When monoclinic Hf$_2$Nb$_2$CN$_3$ (No. 6) is calculated with DFT (r2SCAN), the volume is 11.4 A^3/atom.
We ran DFT-PBEsol on rhombohedral MgFeO$_2$ (No. 166) (under biaxial strain of +1.6% in the (0001) plane) and found that its magnetic moment per atom is 1.00 μB per atom.
When omeiite (OsAs$_2$) (No. 58) is calculated with DFT (r2SCAN), the volume is 17.1 A^3/atom. Measurements on it find a volume of 16.66 Å³/atom (298 K, diffraction).
We ran DFT (r2SCAN) on tetragonal Zn$_2$MgWO$_6$ (No. 87) (remark: without LO-TO splitting) and found that its maximum zone-center phonon frequency (no LO-TO splitting) is 996 cm-1.